Task: estimate the vdW-DF-cx result for holmium orthocobaltite (HoCoO3) (Pnma).
Answer: lattice parameter a 5.443 Å, length of lattice vector b 7.298 Å and c 5.053 Å
In experiments on HoCoO3 (Pnma), a = 5.416, b = 7.375, c = 5.144 Å (diffraction, on the paper's own axes).